How well do first-principles methods describe FeC6N2H6S2Cl2 (C2/c)?

### Volume
| source | value | notes |
|---|---|---|
| r2SCAN+rVV10 | 12.3 Å³/atom | calculated |
| experiment | 12.97 Å³/atom | diffraction |